r2SCAN+rVV10 predicts that DyScS<sub>3</sub> (space group R32, #155) has a density of 4.38 g/cm³ and an energy above competing phases of 57 meV/atom. r2SCAN0 predicts that Li2CO3 (space group Cmc21) has a theoretical least direct gap of 8.89 eV, a density of 2.17 g/cm³ and an energy above competing phases of 31 meV/atom. Experiment gives Li2CO3 (C2/c) an optical gap of 7.5 eV (roughly, between 7.1 and 7.6 eV by the onset's assumed shape, at 295 K, by reflection electron energy loss spectroscopy) and a density of 2.11 g/cm³ (273 K). r2SCAN predicts that La<sub>4</sub>AsP<sub>2</sub> (space group I-42d, #122) has a formation energy of -1.5 eV per atom. r2SCAN+rVV10 gives LiBaCl<sub>3</sub> (space group R-3c, #167) a volume of 23 Å³ per atom. r2SCAN+rVV10 gives CsTh<sub>2</sub>Se<sub>6</sub> (space group Immm, #71) a formation energy of -1.7 eV per atom. r2SCAN+rVV10 gives RbMoS2 (space group C2/c) a net magnetic moment of 0.0 μB per atom. HSE06 gives AgInAt<sub>2</sub> (space group I4/mcm, #140) a formation energy of -0.3 eV per atom. r2SCAN+U gives Cs2TiVF6 (space group C2/m) a volume of 19 Å³ per atom.